First-principles data

With GFN1-xTB (tight binding), we obtain for ZrS3 [#11] (remark: doubtful: it relaxed to a cell whose proportions differ from the given one's by over 8%) a mean atomic volume of 18.9 Å3/atom.
Calculations on CsBeBr3 [#36] with PBEsol yield a mean atomic volume of 32.8 Å3/atom.
With HSE06, we obtain for KRbCu2ZrTe4 [P2] a lowest zone-center optical phonon frequency (negative if imaginary) of 53.91 cm^-1.
With r2SCAN, we obtain for SrAgGaN [#129] a formation energy per atom of -0.51 eV per atom.
Calculations on NaLi3Sr2S4 [#8] with r2SCAN yield a lattice parameter along the a axis of 15.73 Å, a lattice parameter b of 4.228 Å, a c lattice constant of 7.345 Å, a crystal density of 2.667 g/cc, an avg. NN distance rNN of 2.619 Å and a ∠(a, c) of the conventional cell of 117.7 degrees.
Calculations on L12 Au3Cu (+1% (110) biaxial strain) with r2SCAN yield a lowest zone-center optical phonon frequency (negative if imaginary) of 74.28 cm^-1.
Calculations on VTl2F4 [#139] (+1.6% (001) biaxial strain) with HISS yield a mean atomic volume of 17.8 Å3/atom.
With SOGGA11, we obtain for Hg4Te3S [#215] a bulk modulus of 29 GPa.
With WC, we obtain for vacancy-ordered double perovskite Cs2SnCl6 a calculated band gap Eg of 2.65 eV. When Cs2SnCl6 (Fm-3m) is measured, the optical gap is 3.97 eV (cubic vacancy-ordered double perovskite, powder, UV-visible reflectance/absorption).
With r2SCAN, we obtain for Al2Ga2TiO8 [C2/m] (remark: doubtful) a CBM effective mass of 2.14 m₀.
Calculations on In2AlGaN2Sb2 [#6] with HSE06 yield a formation energy per atom of -0.04 eV per atom.
With MACE-MPA-0 (machine-learned potential), we obtain for Mo2Ru4CuAl [#166] a mean atomic volume of 14.1 Å3/atom.